rVV10 gives Hf$_{2}$ZrSe$_{4}$Te$_{2}$ in #12 (+4.5% biaxial strain in the (100) plane) a theoretical smallest direct gap of 0.336 eV.

DFT (r2SCAN) predicts that HfSn$_{2}$SiO$_{8}$ in #6 has a theoretical smallest direct gap of 2.701 eV.

DFT-PBEsol predicts that CuGaSSe in #9 has a theoretical smallest direct gap of 0.496 eV. As measured, CuGaSSe (I-42d) has a band gap of 2.08 eV (experimental value quoted from Samanta).

r2SCAN0 gives NaBaTiBiO6 in F-43m a theoretical smallest direct gap of 3.212 eV.